crystal; space group; system; method; remark; top zone-centre optical mode [cm⁻¹]; experiment
spinel Y2CdS4; Fd-3m; +0.5% biaxial strain in the (001) plane; DFT (r2SCAN); without LO-TO splitting; 333; -
SSn3Te2; P-3m1; uniaxially strained by +2% along [0001]; DFT (PBEsol); without LO-TO splitting; 177; -
hexagonal Cl3La; -; biaxially strained by -2.4% in the (0001) plane, cell otherwise fixed; DFT (PBEsol); without LO-TO splitting; 265; unstrained Cl3La (P63/m): highest zone-centre phonon = 217 cm⁻¹ (Raman scattering)
BN; Fmm2; (010) plane strained biaxially by +1.5%; rev-vdW-DF2; without LO-TO splitting; 1261; unstrained BN (hexagonal, AA' stacking, P63/mmc): highest zone-centre phonon = 1366 cm⁻¹ (Raman spectroscopy)